According to HSE06@PBE, the neutral H self-interstitial (H(i)) in barium hydride chloride (BaHCl) (No. 129) (24-atom cell) has a theoretical largest E_g near the Fermi energy of 3.087 eV, a theoretical E_LUMO − E_HOMO of 0.923 eV, a net spin magnetisation per cell of 1 μ_B and a maximum local spin moment of 0.058 μ_B.
At the GGA-PBEsol level, a Se atom occupying a P lattice site (Se(P)) (next to 2 Ga and 2 In) in ordered In0.75Ga0.25P (No. 38) (6.25% Se) shows a theoretical largest E_g near the Fermi energy of 0.413 eV and a theoretical E_LUMO − E_HOMO of 0.000 eV. In experiments on In0.75Ga0.25P (P63mc), the band gap is 1.6 eV (nanostructure, 10 K, photoluminescence assigned to band-to-band emission).
According to HSE06@PBE, a neutral O vacancy defect (Vac(O)) (next to 1 Ge) in ordered HfGe0.5Si0.5O4 (No. 82) (24-atom cell) has a theoretical largest E_g near the Fermi energy of 4.509 eV and a theoretical E_LUMO − E_HOMO of 4.509 eV.
At the PBE0 level, indium sulphide (In2S3) (No. 167) (remark: doubtful: the k-points may have missed a band edge, or a crossing of bands) shows a theoretical largest E_g near the Fermi energy of 2.034 eV and a theoretical E_LUMO − E_HOMO of 2.034 eV. Experimentally, In2S3 (β, I41/amd) has a band gap of 2.1 eV (indirect).